DFT results

revTPSS run on trigonal GaB2Al3As6 in P31m, #157 finished: formation energy from the elements = -0.14 eV per atom
PET-OMat-S (machine-learned potential) run on orthorhombic CoNiSi2 (cobalt nickel silicide) in Pmn21, #31 finished: formation energy from the elements = -0.51 eV per atom
GGA-PBEsol run on rhombohedral MgSiAs2 in R-3m, #166 finished: formation energy from the elements = -0.16 eV per atom
GGA-PBE run on HfSiO4 in F-43m finished: formation energy from the elements = -2.97 eV per atom [lab value: HfSiO4 (I41/amd): formation enthalpy -2050 kJ/mol (powder, 298 K, drop solution calorimetry)]
PW91 run on rhombohedral ordered Hf0.5Zr0.5C in R-3m, #166 finished: formation energy from the elements = -1.03 eV per atom
LDA run on tetragonal GeBi2S2Te2 in I-4m2, #119 finished: formation energy from the elements = -0.03 eV per atom
GGA-PBE run on monoclinic FeTi2S3Se in Cm, #8 (remark: doubtful: it includes the strain energy of another functional's geometry) finished: formation energy from the elements = -1.05 eV per atom
r²SCAN run on W2SeTe3 in P3m1 (remark: doubtful: it includes the strain energy of another functional's geometry) finished: formation energy from the elements = -0.19 eV per atom
GGA-PBEsol run on orthorhombic Na2O (sodium oxide) in Pnma, #62 (remark: doubtful: it includes the strain energy of another functional's geometry) finished: formation energy from the elements = -1.16 eV per atom [lab value: Na2O (Fm-3m): formation enthalpy -99.45 kcal/mol (291 K)]
AM05 run on ZnLu2O4 in I4/mmm (remark: doubtful: it includes the strain energy of another functional's geometry) finished: formation energy from the elements = -2.63 eV per atom
rev-vdW-DF2 run on trigonal VSnPtSe6 (vanadium tin platinum selenide) in P3m1, #156 finished: formation energy from the elements = -0.42 eV per atom
r²SCAN run on beta-Si3N4 in P63/m (remark: doubtful: it includes the strain energy of another functional's geometry) finished: formation energy from the elements = -1.28 eV per atom [lab value: formation enthalpy -828 kJ/mol, or -1.226 eV/atom (powder, 298.15 K, fluorine combustion calorimetry)]